Simulation summary

ordered Hf0.5Zr0.5C [P4/mmm, #123], neutral zirconium-on-hafnium antisite defect (Zr(Hf)), 32-atom cell | DFT (PBE) | density of states within about 0.4 eV of the Fermi energy: 0.150 states/eV per atom
ordered Ge0.25Si0.75O2 [P-4, #81], neutral vacant silicon site (Va(Si)) (site 2 of 2), 24-atom cell | LAK | net spin magnetisation per cell: 4 μ_B | largest local magnetic moment (spin contribution): 0.757 μ_B
CoFeP(001) surface [Pnma, #62], 9.7 Å film | PET-OMat-S (machine-learned potential) | surface energy per unit area: 1.97 J/m^2
GaCuSSe [Cc, #9] | SevenNet-l3i5 (machine-learned potential) (remark: without LO-TO splitting) | maximum zone-center phonon frequency (no LO-TO splitting): 310 cm⁻¹
NiPdGeSi(100) surface [Pmn21, #31], 3.4 Å film | DFT (PBE) | work function φ: 4.64 eV
AlBNP(11-20) surface [P3m1, #156], 9.5 Å film | HSE06@PBE | calculated band gap Eg: 2.40 eV
AuInSn [C2/m] | DFT (PBE) | density of states within about 0.2 eV of the Fermi energy: 0.375 states/eV per atom
NiPtSi2 [Pmn21, #31] | DFT (PBE) | V/N: 13.9 A^3/atom
wurtzite aluminium nitride(10-10) surface, 13.5 Å film | DFT (r2SCAN) | CBM depth below vacuum: 2.68 eV; vs expt.: AlN (wurtzite, P63mc): electron affinity = 1.9 eV (298 K)
MoTaTi2Se8 [Pmm2, #25], hafnium at the titanium position (Hf(Ti)) (site 1 of 2), 1 in 4 | rev-vdW-DF2 | unit-cell edge length a: 3.450 Å | b-axis length: 12.75 Å | c lattice constant: 5.983 Å | average nearest-neighbor distance at the 6-coordinate dopant site: 2.638 Å | relative change in volume per atom: 1.615 %
hcp elemental ruthenium(0001) surface, 8.5 Å film | DFT (r2SCAN) (remark: doubtful: it includes the strain energy of another functional's geometry) | surface energy per unit area: 2.79 J/m^2
anti-CdI2-type disilver monofluoride | SCAN | density of states within about 0.4 eV of the Fermi energy: 0.105 states/eV per atom
SnHgCO(11-20) surface [R3m, #160], 10.9 Å film | WC | calculated Eg (direct): 0.424 eV
Sr2H3NSe6 [P-62m] | PBE+D3(BJ) | calculated band gap Eg: 0.00 eV
SrSiN2 [P21/c, #14], neutral vacant strontium site (Va(Sr)), 32-atom cell, from the pure elements | DFT (PBE) | E_form: 5.21 eV
Hf2PS2Cl [Pm, #6], two-dimensional (2D) nanosheet, 1 layer | HSE06@PBE (remark: doubtful) | CBM depth below vacuum: 4.80 eV
Al3P2As, (100) film, about 8 Å thick ({110} on the underlying cubic axes) | DFT (PBE) | IP: 5.54 eV
Ca2Ti2MnO8 [C2/m] | DFT (PBEsol) (remark: doubtful) | effective mass of electrons: 2.94 m_0
ordered Hf0.5Zr0.5Al3 [Cmcm, #63] | SevenNet-0 (machine-learned potential) | formation enthalpy: -0.45 eV per atom
AgAl [P-6m2], (11-20) surface, 8.8 Å film | DFT (PBE) (remark: doubtful: it includes the strain energy of another functional's geometry) | surface energy per unit area: 0.88 J/m^2
Cu2ZnCa3O6 [P2/m, #10], neutral zinc-on-copper antisite defect (Zn(Cu)), 24-atom cell, from the pure elements | MACE-MPA-0 (machine-learned potential) | E_form: -0.84 eV
BiBaLi(10-10) surface [P-62m, #189], 7.3 Å film | DFT (PBE) | calculated band gap Eg: 0.42 eV
3R-MoS2 [R3m], sheet, 3 layers | PBE+D3(BJ) (remark: doubtful) | CBM depth below vacuum: 4.32 eV; vs expt.: MoS2 (P63/mmc): electron affinity = 4 eV
AlGaIn2Se4S2 [P1, #1] | DFT (r2SCAN) | effective mass of electrons: 0.07 m_0
Te11Se [P1], neutral Se-on-Te antisite (site 1 of 6), 36-atom cell, Te-rich | MACE-MPA-0 (machine-learned potential) (remark: doubtful: it relaxed to a cell whose proportions differ from the given one's by over 8%) | E_form: 0.03 eV
scheelite-type lutetium vanadate(001) surface [I41/a, #88], 8.2 Å film | DFT (PBE) | calculated Eg (direct): 2.546 eV; vs expt.: bulk LuVO4 (I41/amd): band gap = 3.87 eV (luminescence excitation spectra)
ZrTiN2 [Cmmm], Sn substituting for Ti (site 2 of 2), 12.5% Sn | DFT (r2SCAN) | density of states within about 0.4 eV of the Fermi energy: 0.383 states/eV per atom
rock-salt magnesium monoxide(001) surface, 8.5 Å film | DFT (PBE) | CBM depth below vacuum: 1.71 eV; vs expt.: MgO (Fm-3m): electron affinity = 1 eV
ordered AlP0.5As0.5(11-20) surface [R3m, #160], 7.9 Å film | DFT (r2SCAN) | IP: 5.84 eV
SnSi3 [Pmn21] | PET-OMAD-S (machine-learned potential) | formation enthalpy: 0.10 eV per atom
GaAlN2 [P3m1], neutral Ga interstitial, 36-atom cell, from the pure elements | DFT (PBE) | E_form: 8.82 eV
PdPtSe3S [P21, #4], chlorine at the sulfur position (Cl(S)), 1 in 4 | rev-vdW-DF2 | unit-cell edge length a: 5.768 Å | b-axis length: 7.447 Å | c lattice constant: 5.879 Å | average nearest-neighbor distance at the 3-coordinate dopant site: 2.617 Å | relative change in volume per atom: -3.033 %